compound & space group & case & method & remark & result & measured \\
\hline
MnCo2Ga3 & P4/mmm & under an applied pressure of 4 GPa & rSCAN & - & net magnetic moment μ 0.41 μB/atom & - \\
Cu2AuSn & P4/mmm & - & rVV10 & - & calculated bandgap energy 0.00 eV & - \\
Al3GaP4S12Se4 & P1 & under biaxial strain of +0.5% in the (001) plane & r²SCAN & - & orientationally averaged effective hole mass (harmonic average) 0.960 m_0; ΔE vs. the undeformed cell 0.154 meV atom⁻¹; mean in-plane stress (negative in compression) 0.267 GPa & - \\
TiFePb & P63/mmc & - & r²SCAN & not the ground state; doubtful & maximum atom-resolved spin moment 2.436 Bohr magnetons & - \\
Zr3TeSeS4 & - & sheet & PBEsol & - & E_vac − E_CBM 5.22 eV & - \\
CoCu6 & C2/m & - & vdW-DF & - & calculated bandgap energy 0.00 eV & - \\
AgPSe & Pnma & under biaxial strain of +0.8% in the (001) plane & r²SCAN & - & cell length a 12.51 Å; unit-cell parameter b 3.681 Å; c 5.961 Å; mass density 5.270 g/cm³; average nearest-neighbor distance 2.293 Å; shortest center-to-vertex distance in the P coordination polyhedron 2.238 Å & - \\
Ba4YBiO8 & Cmmm & - & HSE06 & - & calculated smallest valence-to-conduction band gap at the same k-point 3.412 eV & - \\
C2HgN2Se2 & C2/m & at 2 GPa & HSE06+D3 & - & calculated smallest valence-to-conduction band gap at the same k-point 3.022 eV; orientationally averaged effective hole mass (harmonic average) 0.873 m_0 & - \\
RbAlPH & P63mc & - & PET-OMAD-S (machine-learned potential) & - & formation energy per atom -0.47 eV per atom & - \\
Sr2PdLi & P4/mmm & - & PET-MAD-S 1.6 (machine-learned potential) & - & bulk modulus K 23 GPa & - \\
TiGa7 & Fm-3m & under biaxial strain of +1% in the (001) plane & HSEsol & - & calculated bandgap energy 0.00 eV & - \\
NaAc2RuSe6 & Fm-3m & - & r²SCAN & not the ground state & volume per atom 25.7 Å3/atom & - \\
thortveitite (scandium disilicate) & C2/m & under an applied pressure of 7.5 GPa & HSE06 & - & calculated bandgap energy 6.57 eV & - \\
TaTiSi & P-62m & - & LDA & doubtful: it includes the strain energy of another functional's geometry & formation energy per atom -0.65 eV per atom & - \\
Ni7Cu2 & P-62m & - & BLYP & - & net magnetic moment μ 0.40 μB/atom & - \\
Mg2GdAg & I4/mmm & - & HSEsol & - & net magnetic moment μ 0.00 μB/atom & - \\
TaAg3 & P-6m2 & - & PET-OMat-S (machine-learned potential) & - & formation energy per atom 0.17 eV per atom & - \\
BaCa2Zn11 & Immm & - & HSE06 & - & volume per atom 19.8 Å3/atom & - \\
Cu2ZnGa2S5 & Cm & - & PBEsol & - & volume per atom 18.5 Å3/atom & - \\
Mo2S3Te & - & atomically thin sheet & r²SCAN & doubtful & E_vac − E_CBM 4.71 eV & - \\
Mg2Hg2ZnTe5 & I-4m2 & under biaxial strain of -1% in the (001) plane & r²SCAN & - & volume per atom 33.2 Å3/atom & - \\
NaSrTiNbO6 & F-43m & - & MACE-MPA-0 (machine-learned potential) & - & formation energy per atom -2.92 eV per atom & - \\
LaGa2 & P6/mmm & -2% uniaxial strain along [1-100] & HSE06 & - & calculated bandgap energy 0.00 eV & unstrained LaGa2 (P6/mmm): band gap 0 eV (a metal, no gap) \\
Ta6V2Pd & Immm & +1% [010] uniaxial strain & r²SCAN & - & cell length a 3.284 Å; unit-cell parameter b 9.566 Å; c 9.572 Å; mass density 14.29 g/cm³; average nearest-neighbor distance 2.752 Å; shortest center-to-vertex distance in the Ta coordination polyhedron 2.743 Å & - \\
K2TcF6 & P-3m1 & - & PET-MAD-S 1.6 (machine-learned potential) & - & volume per atom 14.5 Å3/atom & volume 14.91 Å³/atom (213 K, diffraction) \\
Cd2Hg2STe3 & P3m1 & - & Stillinger-Weber (force field) & - & volume per atom 31.4 Å3/atom & - \\
AuCd5Ga4 & R-3m & - & PET-MAD-S 1.6 (machine-learned potential) & - & formation energy per atom 0.07 eV per atom & - \\
Eu2Zn7Al & P-4m2 & +2% uniaxial strain along [110] & HSE06 & - & spin polarisation in the vicinity of the Fermi level -2.23 %; maximum atom-resolved spin moment 6.998 Bohr magnetons; stress along the uniaxial loading direction (positive for tension) 0.868 GPa & - \\
PtCo3Al4 & P4/mmm & - & r²SCAN & - & cell length a 2.801 Å; c 12.27 Å; mass density 8.277 g/cm³; average nearest-neighbor distance 2.479 Å; shortest center-to-vertex distance in the Pt coordination polyhedron 2.681 Å; longest Pt bond length in the first coordination shell 2.801 Å & - \\
LiYbRhSb & F-43m & - & HSE06 & 4f levels left out & calculated bandgap energy 0.00 eV & - \\
FeCo3Pd & P-1 & +0.5% [010] uniaxial strain & MACE-MPA-0 (machine-learned potential) & - & ΔE vs. the undeformed cell 0.173 meV atom⁻¹; stress along the uniaxial loading direction (positive for tension) 0.912 GPa & - \\